Calculated properties

According to MACE-MPA-0 (machine-learned potential), In₂SbSe (space group P4/mmm) has a volume per atom of 27.2 Å³/atom.
At the GGA-PBEsol level, lithium magnesium cadmium arsenide (Li₂MgCdAs₂) (space group P-4m2) shows a volume per atom of 19.8 Å³/atom.
At the MACE-MPA-0 (machine-learned potential) level, the Mn-Ga compound Mn₅Ga (space group Cmmm) (remark: doubtful: it relaxed to a cell whose proportions differ from the given one's by over 8%) shows a volume per atom of 11.8 Å³/atom.
According to rVV10, BiScSb₂S₆ (space group R3m) has a volume per atom of 24.7 Å³/atom.
According to rVV10, gamma-GaSe (space group R3m) (+0.8% uniaxial strain along [11-20]) has a volume per atom of 25.7 Å³/atom. When unstrained GaSe (P63/mmc) is measured, the volume is 24.24 Å³/atom (diffraction).
According to r²SCAN, mercury cadmium telluride (HgCdTe₂) (space group Cm) has a volume per atom of 35.4 Å³/atom.
According to r²SCAN, lanthanum bismuth sulfide (La₃Bi₂S) (space group Immm) has a volume per atom of 33.1 Å³/atom.
According to GGA-PBEsol, Tl2Te (space group P-3m1) has a volume per atom of 33.7 Å³/atom. Experimentally, Tl2Te (C2/c) has a volume of 32.68 Å³/atom (293 K, diffraction).
According to vdW-DF-C09, the Ti-Cd compound TiCd₂ (space group P4/nmm) has a volume per atom of 18.6 Å³/atom.
According to GGA-PBEsol, the Ti-Au-Al compound TiAuAl (space group P-6m2) has a volume per atom of 16.2 Å³/atom.
At the rVV10 level, HgI (mercury(I) iodide) (space group I4/mmm) shows a volume per atom of 40.8 Å³/atom. Experimentally, it has a volume of 34.92 Å³/atom (150 K, diffraction).
At the DFT-LDA level, the La-Ni-Zn compound LaNiZn₄ (space group P-6m2) shows a volume per atom of 15.9 Å³/atom.
According to PET-OMat-S (machine-learned potential), the Al-Zr compound AlZr₃ (space group Pmm2) has a volume per atom of 21.5 Å³/atom. When AlZr3 (Pm-3m) is measured, the volume is 21.18 Å³/atom (diffraction).
At the r²SCAN level, the Y-Zn-Hg-In compound Y₆Zn₃HgIn₂ (space group I4mm) shows a volume per atom of 24.4 Å³/atom.
At the rev-vdW-DF2 level, Ta₄SiC₂As (space group P-6m2) shows a volume per atom of 14.0 Å³/atom.
According to r2SCAN+SOC, the Sr-Zn-Pd compound SrZn₄Pd (space group P-6m2) has a volume per atom of 18.3 Å³/atom.
At the optB88-vdW level, CrB-type VB (space group Cmcm) (+2.4% biaxial strain in the (100) plane) shows a volume per atom of 9.4 Å³/atom. In experiments on unstrained VB (Cmcm), the volume is 9.43 Å³/atom (diffraction).
At the OFR2 level, the Y-Pd-Al compound YPd₂Al (space group P6₃/mmc) (at 6 GPa) shows a volume per atom of 17.5 Å³/atom.
At the MACE-MPA-0 (machine-learned potential) level, the Ir-Ru compound IrRu₂ (space group Immm) shows a volume per atom of 14.2 Å³/atom.
According to GGA-PBEsol, Si₄C₃Ge (space group I-42m) (+0.5% uniaxial strain along [110]) has a volume per atom of 12.5 Å³/atom.
At the r²SCAN level, wurtzite silicon carbide (+1% uniaxial strain along [11-20]) shows a volume per atom of 10.4 Å³/atom. In experiments on unstrained SiC (P63mc), the volume is 10.34 Å³/atom (diffraction).
According to GGA-PBEsol, LiTaIrIn (space group F-43m) has a volume per atom of 15.5 Å³/atom.
At the PET-OMat-S (machine-learned potential) level, potassium magnesium cadmium antimonide (KMg₂Cd₂Sb₃) (space group R-3m) shows a volume per atom of 31.6 Å³/atom.
At the GAM level, GeSi5N8 (space group F-43m) shows a volume per atom of 8.6 Å³/atom.
According to r²SCAN, Ca2HgSSe2 (space group Cmc21) has a volume per atom of 29.7 Å³/atom.
According to DFT-LDA, magnesium copper carbide (Mg₂Cu₆C) (space group Fm-3m) has a volume per atom of 11.8 Å³/atom.
According to MACE-MPA-0 (machine-learned potential), PdPtGeSi (space group Pmc2₁) has a volume per atom of 15.8 Å³/atom.
According to SevenNet-l3i5 (machine-learned potential), the Ru-Pb compound RuPb₂ (space group I4/mcm) has a volume per atom of 22.6 Å³/atom.
According to GGA-PBEsol, Cd₂BrCl₅ (space group C2) has a volume per atom of 33.4 Å³/atom.
According to GGA-PBEsol, the Ta-Ir-Al compound Ta₂IrAl₃ (space group P6₃/mmc) has a volume per atom of 15.1 Å³/atom.
According to HSE, scandium indium bismuth oxide (Sc₃InBi₂O₄) (space group Amm2) has a volume per atom of 17.8 Å³/atom.
At the r²SCAN level, Sc₆Bi₂SbS₃ (space group C2/m) (+1.6% uniaxial strain along [010]) shows a volume per atom of 21.9 Å³/atom.